Simulation summary

With PBEsol, we obtain for WP (P-6m2) an average volume per atom of 14 Å3/atom. Measurements on WP (Pnma) find a volume of 14.39 Å³/atom (diffraction). With PBEsol, we obtain for W3MoSi8 (Cmmm) an average volume per atom of 13 Å3/atom. Calculations on ScCdInO4 (R3m) with LDA yield an average volume per atom of 13 Å3/atom. With PBEsol, we obtain for zinc-blende GaAs (F-43m) an average volume per atom of 23 Å3/atom. As measured, it has a volume of 22.59 Å³/atom (diffraction). Calculations on Ba2PbAs2O8 (P1) with PBEsol yield an average volume per atom of 16 Å3/atom. Calculations on InBAlAs3 (Imm2) with r2SCAN yield an average volume per atom of 21 Å3/atom. Calculations on Cd2SSe (P-4m2) with PBE yield an average volume per atom of 28 Å3/atom. With MACE-MPA-0 (machine-learned potential), we obtain for Sr2HfNbO6 (P4/mmm) an average volume per atom of 14 Å3/atom.